intermetallic MnGa$_{2}$ (space group P4/mmm), without spin polarization by r2SCAN => calculated density 7.56 g/cm^3, cohesive energy 2.80 eV per atom, density of states at the Fermi energy 1.026 per eV per atom
strontium iridium nitride (Sr$_{2}$IrN$_{2}$) (space group I4/mmm), (211)-oriented surface by r2SCAN => workfunction 2.00 eV
(103) tetragonal Fe$_{2}$B surface by r2SCAN => surface energy γ 2.86 J m⁻²
potassium lithium telluride (KLiTe) (space group P4/nmm) by the RPA on formation and cohesion (on r²SCAN's orbitals) => random-phase-approximation (RPA) formation energy -1.273 eV per atom
intermetallic V$_{7}$W (space group R$\bar{3}$m) by r2SCAN => ΔH$_{f}$ -0.02 eV per atom
As$_{2}$S$_{5}$ (space group P$\bar{1}$) by r2SCAN => calculated VBM–CBM gap 1.80 eV [experiment: As2S5 (amorphous): optical gap 2.2 eV (optical absorption edge)]
yttrium hafnium fluoride (YHfF$_{7}$) (space group P2$_{1}$) by r2SCAN => calculated density 4.81 g/cm^3, ΔE vs. competing phases 14 meV per atom, cohesive energy 6.09 eV per atom
Mn6Co5Ga (space group Pmmm) by r2SCAN => B$_{0}$ 151 GPa
Mg5SeS4 (space group R-3m) by r2SCAN => ΔH$_{f}$ -1.62 eV per atom
tin selenide (Sn$_{5}$Se$_{6}$) (space group C2/m), (11$\bar{1}$)-oriented surface by r²SCAN+rVV10 => surface energy γ 0.34 J m⁻²
NiAs-type NiBi (space group P63/mmc) by PBEsol => calculated density 11.79 g/cm^3, ΔE vs. competing phases 4 meV per atom, density of states at the Fermi energy 0.65 per eV per atom
strontium zirconium oxide (Sr$_{4}$Zr$_{3}$O$_{10}$) (space group I4/mmm), (101)-oriented surface by r2SCAN (remark: perhaps lowered by a distortion) => surface energy γ 1.05 J m⁻²
hauerite (MnS$_{2}$) (space group Pa$\bar{3}$) by HSE06 => calculated VBM–CBM gap 2.21 eV [experiment: band gap 2.0 eV (approximate value quoted from Zhou et al.)]
(11$\bar{2}$0) C36 Laves phase HfZn$_{2}$ surface by r2SCAN => workfunction 4.36 eV
thortveitite-type Cd2As2O7 (space group C2/m) by derived from r²SCAN and from AFQMC on cohesion (with the RPA's size correction) => volumetric cohesive energy from auxiliary-field quantum Monte Carlo 0.2892 eV/Å³
rock-salt BaS by HSE06 => calculated direct gap E$_{g}$^dir 3.25 eV [experiment: smallest direct gap 3.94 eV (NaCl structure, 2 K, at X)]
titanium molybdenum nitride (TiMo$_{3}$N$_{4}$) (space group Pm$\bar{3}$m) by PBEsol+DMFT at 600 K, paramagnetic => band gap of the paramagnetic state from DMFT 0.0 eV
barium lead chloride (Ba$_{3}$PbCl$_{8}$) (space group I4/mmm) by G0W0@HSE06 => min. E$_{g}$^dir (G0W0, HSE06 start) 7.45 eV, G0W0 offset of the lowest direct gap above the band gap (HSE06 starting point) 0.32 eV
lead zirconium titanium oxide (Pb$_{5}$ZrTi$_{4}$O$_{15}$) (space group Cmm2) by r²SCAN+rVV10 => B$_{0}$ 106 GPa
Ba$_{2}$P$_{7}$I (space group P2$_{1}$/m) by HSE06 => calculated VBM–CBM gap 2.44 eV
(001) intermetallic GdPdZn$_{2}$ surface (space group Cmcm) by r2SCAN => workfunction 4.09 eV
vanadium chromium carbide (VCr$_{2}$C$_{2}$) (space group Cmc2$_{1}$) by PBEsol => net magnetization 0.00 μ_B/atom
cadmium gallium telluride (Cd$_{3}$Ga$_{2}$Te$_{6}$) (space group C2) by HSE06 => calculated direct gap E$_{g}$^dir 1.50 eV
intermetallic Ag$_{2}$Au$_{2}$In (space group C2/m) by r2SCAN => net magnetization 0.00 μ_B/atom